Calculated properties

[PBEsol] Sr₂AcYO₄I₂ (Amm2, #38): volume = 23.5 Å³/atom
[r2SCAN] NbS (P-6m2, #187), Se dopant on a S site (Se_{S}), 5.56% Se substitution: lattice constant a = 3.308 Å, lattice constant c = 3.324 Å, mean distance from the doped site to its 6 nearest neighbours = 2.594 Å, change in volume per atom = 0.766 %
[LDA] ordered CaAl₀.₅Ga₃.₅ (C222, #21): theoretical band gap = 0.00 eV
[HSE12s] Sc₄Pt₂CuZn, slab cut parallel to the (11-20) plane, t_film ≈ 9 Å, surface ∥ parent {110}_cubic: work function = 3.71 eV
[r2SCAN] Sc₂Se₃ (C2/c, #15), neutral missing Se atom (v_{Se}) (site 2 of 2), cell size N_atoms = 30: mean outward shift of the defect site's first shell of neighbours = 0.164 Å, largest shift of a host atom = 0.237 Å
[r2SCAN+SOC] La₂Cu₂O₅ (Pbam, #55), Ta dopant on a Cu site (Ta_{Cu}), substituted fraction x = 1/8: substitution energy = -5.51 eV
[PET-MAD-S 1.6 (machine-learned potential)] Hf₂B₃ (Cmcm, #63): energy of formation = -1.00 eV/atom
[PBEsol] TaNbCN (P3m1, #156), neutral missing C atom (v_{C}) (site 3 of 3), cell size N_atoms = 48: density of states within about 0.4 eV of the Fermi level = 0.380 states/eV per atom
[r2SCAN] MgRuO4 (P21/c), (001) surface, 7.5 Å film: work function = 5.61 eV
[PBEsol] gamma-MoC (P-6m2, #187), B dopant on a C site (B_{C}), substituted fraction x = 1/18: substitution energy = 0.66 eV
[PET-OMAD-S (machine-learned potential)] Hf₃RuCu₂ (110) surface (P4/mmm, #123), t_film = 9.1 Å: surface energy = 1.74 J/m2
[PBEsol] ordered K₀.₆Na₀.₄I (010) surface (Immm, #71), t_film = 6.8 Å: surface energy = 0.09 J/m2
[PBEsol] V₂IrCoGe₂ (Pm, #6), Pd dopant on an Ir site (Pd_{Ir}) (site 3 of 4), substituted fraction x = 1/8: substitution energy = 0.76 eV
[LDA] Ti₄IrRh (101) surface (P4/mmm, #123), t_film = 5.8 Å (remark: doubtful: it includes the strain energy of another functional's geometry): surface energy = 2.67 J/m2
[HSE12] Mg₂SnSiAs₄ (I-4, #82): volume = 25.2 Å³/atom
[r2SCAN] IrCo₅ (P-62m, #189), Fe dopant on a Co site (Fe_{Co}) (next to 9 Co and 3 Ir), substituted fraction x = 1/30: density of states within about 0.4 eV of the Fermi level = 0.825 states/eV per atom, spin polarisation near the Fermi level = -63.43 %, net spin moment of the cell = 59.87 μB, largest spin moment on one atom = 2.990 μB
[HSE06] NaErCl₄ (001) surface (P2/c, #13), t_film = 6.8 Å: electron affinity = 3.78 eV
[HSE06] Cs₂NiCl₅ (I4mm, #107), neutral missing Cs atom (v_{Cs}), cell size N_atoms = 32: net spin moment of the cell = 3 μB
[SCAN+rVV10] Rh₃Cu₄ (I4/mmm, #139): density of states within about 0.2 eV of the Fermi level = 0.914 states/eV per atom
[HSE06] Ba₃WO₆ (010) surface (C2/m, #12), t_film = 9.1 Å: surface energy = 0.85 J/m2
[r2SCAN] Ag₄CuIn (11-20) surface (P3m1, #156), t_film = 4.4 Å (remark: doubtful): work function = 4.43 eV
[r2SCAN+D3(BJ)] Pt₃ZrTeSe₇ (P3m1, #156), P dopant on a Se site (P_{Se}) (site 7 of 7), substituted fraction x = 1/21: substitution energy = 0.18 eV
[r2SCAN+rVV10] ZnTe (R-3m, #166), neutral missing Zn atom (v_{Zn}), cell size N_atoms = 28 (remark: doubtful: the moment doesn't fit the electron count, so bands are partly filled on this k-mesh): theoretical widest gap near the Fermi level = 1.342 eV, theoretical gap between filled and empty levels = 0.000 eV; vs expt.: undoped ZnTe (F-43m): band gap = 2.26 eV
[r2SCAN] SrThBr₆, I dopant on a Br site (I_{Br}) (next to 2 Th) in a sheet, substituted fraction x = 1/24: substitution energy = 0.66 eV